First-principles data

## wurtzite gallium nitride in P6₃mc, +0.5% isotropic strain within the (0001) plane
rSCAN results
calculated E_g^dir: 2.267 eV
experimental value: unstrained GaN (hexagonal, P63mc): band gap 3.4 eV

## orthorhombic Al4 As1 P2 Sb1 in Pmm2, -2% isotropic strain within the (010) plane
HSE06 results
calculated E_g^dir: 0.999 eV

## rhombohedral Ga1 In1 O3 in R3m
HSE06@PBE results
calculated E_g^dir: 2.142 eV
experimental value: Ga1 In1 O3 (β-Ga2O3 type, C2/m): band gap 3.3 eV (approximate)

## tetragonal Ag2 Mg1 Se4 Si1 in I4̄, with the lattice vectors of MgAg₂SiS₄
LDA results
calculated E_g^dir: 1.454 eV

## half-Heusler ScPdSb in F-43m
PBE results
calculated E_g^dir: 1.090 eV

## alpha-beryllium sulfate, under 4 GPa pressure
HSE06@PBE results
calculated E_g^dir: 9.586 eV

## monoclinic C6 Si5 Sn1 in C2, under 10 GPa pressure
HSE06@PBE results
calculated E_g^dir: 2.352 eV

## cubic hafnium oxide in Fm3̄m
PW91 results
calculated E_g^dir: 3.801 eV
experimental value: HfO2 (monoclinic, P21/c): smallest direct gap 5.61 eV (powder, 300 K, diffuse reflectance)

## TiO2-II in Pbcn, +2% uniaxial strain along [010]
GLLB-SC results
calculated E_g^dir: 4.808 eV
experimental value: unstrained TiO2 (anatase, I41/amd): smallest direct gap 3.98 eV (experiment quoted from earlier work)

## GeSi7C8 in Cm
PBE0@PBE results
calculated E_g^dir: 3.864 eV

## trigonal Hf1 S1 Se1 in P3m1, applied [0001]–[11̄00] shear of +1.5%
GW (G0W0@LDA) results
calculated E_g^dir: 2.250 eV

## tetragonal Br2 Cl4 Cs2 Ge1 Sn1 in I4/mmm
HSE06@PBE results
calculated E_g^dir: 1.066 eV